When Ru2GeO (space group P-6m2) is calculated with DFT-LDA, the electronic DOS in a window of about ±0.2 eV centered on the Fermi energy is 1.052 states/eV per atom.

When Li2Ag3 (space group I4/mmm) is calculated with DFT (PBEsol) (remark: doubtful: the k-mesh, or the interpolation on it, may be too coarse), the electronic DOS in a window of about ±0.2 eV centered on the Fermi energy is 0.285 states/eV per atom.

When Au2PdSn (space group Fm-3m) is calculated with DFT-LDA, the electronic DOS in a window of about ±0.2 eV centered on the Fermi energy is 0.500 states/eV per atom and the mean carrier speed at the Fermi energy is 6.914 10⁵ m/s.

We ran DFT (PBEsol) on Pt2Al3 (space group P-3m1) and found that its electronic DOS in a window of about ±0.2 eV centered on the Fermi energy is 0.173 states/eV per atom.

When La2TiCoO6 (space group Fm-3m) (at 4 GPa) is calculated with DFT (PBEsol), the electronic DOS in a window of about ±0.2 eV centered on the Fermi energy is 0.223 states/eV per atom, the spin polarization around the Fermi energy is 95.92 % and the largest atomic spin magnetic moment is 0.864 Bohr magnetons. Measurements on La2TiCoO6 (P21/c) at ambient pressure find an ordered moment of 2.88 μB (for Co, 1.5 K, neutron powder diffraction).

We ran AM05 on ordered Si0.5Sn0.5 (space group Cm) and found that its electronic DOS in a window of about ±0.2 eV centered on the Fermi energy is 0.067 states/eV per atom.

When BaTi2SnS6 (space group P4/mmm) (at 2 GPa) is calculated with r2SCAN meta-GGA (remark: doubtful), the electronic DOS in a window of about ±0.2 eV centered on the Fermi energy is 0.188 states/eV per atom.

When SrPbTi2S6 (space group P4/mmm) is calculated with DFT-LDA, the electronic DOS in a window of about ±0.2 eV centered on the Fermi energy is 0.299 states/eV per atom.

We ran DFT (PBE) on ordered Pd2Ge0.5Si0.5 (space group P-6m2) (at 1.5 GPa) and found that its electronic DOS in a window of about ±0.2 eV centered on the Fermi energy is 0.504 states/eV per atom.

When GaAs (space group P63/mmc) is calculated with DFT-LDA, the electronic DOS in a window of about ±0.2 eV centered on the Fermi energy is 0.403 states/eV per atom, the mean carrier speed at the Fermi energy is 9.193 10⁵ m/s and the total energy per atom referenced to the wurtzite (B4) structure is 302.5 meV per atom.

We ran DFT-LDA on ordered Sn0.5Si1.5GeC (space group Cm) (+1% biaxial strain in the (010) plane) and found that its electronic DOS in a window of about ±0.2 eV centered on the Fermi energy is 0.254 states/eV per atom.

When NaTl (space group Fd-3m) (+3% biaxial strain in the (110) plane, other dimensions held) is calculated with DFT (PBEsol), the electronic DOS in a window of about ±0.2 eV centered on the Fermi energy is 0.470 states/eV per atom and the mean carrier speed at the Fermi energy is 6.261 10⁵ m/s.

When Ag2CuSn (space group Pmn21) (-3.6% biaxial strain in the (001) plane) is calculated with DFT-LDA, the electronic DOS in a window of about ±0.2 eV centered on the Fermi energy is 0.256 states/eV per atom.

We ran DFT-LDA on ordered SnCd0.5Zn0.5O2 (space group P4/mmm) and found that its electronic DOS in a window of about ±0.2 eV centered on the Fermi energy is 0.175 states/eV per atom.

When Ir2PtCuAl4 (space group Pm) (-2% uniaxial strain along [100]) is calculated with DFT (PBE), the electronic DOS in a window of about ±0.2 eV centered on the Fermi energy is 0.463 states/eV per atom, the strain energy is 3.279 meV per atom and the uniaxial stress (tension positive) is -3.788 GPa.

We ran DFT (PBEsol) on L11 NiCu (space group R-3m) (-1.6% uniaxial strain along [1-100]) (remark: doubtful) and found that its electronic DOS in a window of about ±0.2 eV centered on the Fermi energy is 0.841 states/eV per atom.